| compound | space group | system | functional | remark | result | experiment |
|---|---|---|---|---|---|---|
| ordered GeS0.5Se0.5 | R-3m | - | PET-OMat-S (machine-learned potential) | - | VRH shear modulus G 33.92 GPa; VRH Young's modulus 85.05 GPa; C11 102.1 GPa; C12 28.89 GPa; C13 43.29 GPa; C33 82.95 GPa | - |
| MnCoNi6 | P4/mmm | - | PW91 | - | magnetic moment 1.1 Bohr magnetons per atom | - |
| MoO9ReW | P3m1 | - | rSCAN | - | volume per atom 14 Å³ per atom | - |
| MoSSe | - | sheet, +1% biaxial strain in its plane | GFN1-xTB (tight binding) | - | strain energy per atom 1.974 meV per atom; average in-plane stress (tensile positive) 0.971 N/m | - |
| ordered ZrRuAs0.5P0.5 | P-6 | - | MACE-MPA-0 (machine-learned potential) | - | VRH shear modulus G 89.56 GPa; VRH Young's modulus 236.6 GPa; C11 342.1 GPa; C12 145.0 GPa; C13 174.9 GPa; C33 306.5 GPa | - |
| Al3La2O9Sc | P-3m1 | on the lattice of La2YAl3O9 | r2SCAN+rVV10 | - | electron effective mass m* 0.90 m_0 | - |
| Mg3ZnSe4 | P-43m | - | PET-OMat-S (machine-learned potential) | - | minimum optical phonon frequency ω_min at the Γ point (imaginary modes negative) 74.90 cm⁻¹ | - |
| CuS | P42/mmc | - | revPBE | - | volume per atom 19 Å³ per atom | CuS (P63/mmc): volume = 17.04 Å³/atom (diffraction) |
| NbW | Pm-3m | at 16 GPa | r²SCAN | - | N(E) within ~0.2 eV of E_F 0.506 states/eV per atom; Fermi-surface average of v_F 9.257 10⁵ m/s | - |
| Br2Cl3F3 | Cm | -3.6% uniaxial strain along [010], other dimensions held | PBE+D3(BJ) | - | average nearest-neighbor distance 2.053 angstrom; d_min(Br–first shell) 1.916 angstrom; maximum first-shell Br–neighbour separation r_max 2.207 angstrom | - |
| ordered Hf0.5Zr0.5SSe | - | ultrathin sheet | PBEsol | - | valence band maximum below the vacuum level 5.9 eV | - |
| B33 CuZr | - | - | LAK | doubtful: it includes the strain energy of another functional's geometry | formation energy -0.1 eV per atom | - |
| PtRu5 | P-6m2 | - | PET-OMat-S (machine-learned potential) | - | bulk modulus B_0 284 GPa | - |
| ordered Sc0.5In0.5N | P3m1 | +1.5% biaxial strain in the (0001) plane, other dimensions held | PBEsol | - | average nearest-neighbor distance 2.130 angstrom; d_min(N–first shell) 2.107 angstrom; maximum first-shell N–neighbour separation r_max 2.196 angstrom | - |
| NbO6Pb2Zr | Fm-3m | +1% uniaxial strain along [110] | PBE | - | N(E) within ~0.2 eV of E_F 0.400 states/eV per atom; strain energy per atom 0.438 meV per atom; uniaxial stress (tension positive) 0.827 GPa | - |
| ordered In0.5Al1.5O3 | R32 | - | PET-OMAD-S+D3(BJ) (machine-learned potential) | - | volume per atom 9 Å³ per atom | - |
| ordered Ge1.5Si1.5N4 | P-6 | - | r²SCAN | without LO-TO splitting | highest Γ-point phonon frequency 1003 cm⁻¹ | - |
| Hf3Se8Ta2Te2 | P3m1 | at 0.5 GPa | PBE+D3(BJ) | - | theoretical band gap 0.0 eV | - |
| PbSSeZn | P4/mmm | - | r²SCAN | - | mass density 6.895 g cm⁻³; average nearest-neighbor distance 2.820 angstrom; cell parameter a 3.988 angstrom; cell parameter along the c axis 5.810 angstrom; avg. NN distance at the Zn site (6 neighbors) 2.848 angstrom | - |
| hcp Cu | P63/mmc | +0.8% biaxial strain in the (0001) plane | MEAM (force field) | without LO-TO splitting | highest Γ-point phonon frequency 219 cm⁻¹ | - |
| Sr2BiNbO6 | Pmm2 | - | PBE | doubtful | m_h* (harmonic average over directions) 1.147 m_0 | - |
| ordered Hf0.75Zr0.25O2 | P1 | - | PBE | - | minimum optical phonon frequency ω_min at the Γ point (imaginary modes negative) 114.6 cm⁻¹ | - |
| CsCl-type MgSc | - | -1.6% uniaxial strain along [110] | PBE | - | volume per atom 23 Å³ per atom | - |
| ordered NaMg0.5Cd0.5 | P63/mmc | +4.5% uniaxial strain along [1-100] | PBE | - | volume per atom 29 Å³ per atom | - |
| moissanite-6H (CSi) | - | +1% uniaxial strain along [11-20] | GFN1-xTB (tight binding) | - | theoretical min. direct gap 2.951 eV | unstrained CSi (cubic, F-43m): smallest direct gap = 6.0 eV (300 K) |
| CuILi2S3Te | Cm | +2% biaxial strain in the (010) plane | PBE | - | theoretical min. direct gap 1.179 eV | - |
| AlGeHPb | P3m1 | - | r²SCAN | - | theoretical band gap 0.0 eV | - |
| B6O | R-3m | - | r²SCAN | - | cell parameter a 5.377 angstrom; cell parameter along the c axis 12.28 angstrom; mass density 2.620 g cm⁻³; average nearest-neighbor distance 1.577 angstrom; d_min(O–first shell) 1.491 angstrom; maximum first-shell O–neighbour separation r_max 1.491 angstrom | a = 5.386, c = 12.319 Å (diffraction), density = 2.64 g/cm³ (B4C type, powder) |
| CdMg2O4Sn | Imm2 | - | PBEsol | - | electron effective mass m* 0.77 m_0 | - |
| B8 BaO | - | -1% biaxial strain in the (0001) plane | rigid-ion Morse (force field) | - | volume per atom 21 Å³ per atom | - |
| ordered InAs0.5Sb0.5 | R-3m | - | PBEsol+SOC | - | theoretical band gap 0.0 eV | InAs0.5Sb0.5 (alloy, zinc blende, F-43m): band gap = 0.11 eV (film, 5 K, magneto-infrared transmission) |
| CrFe4 | C2/m | - | PBEsol | - | theoretical band gap 0.0 eV | - |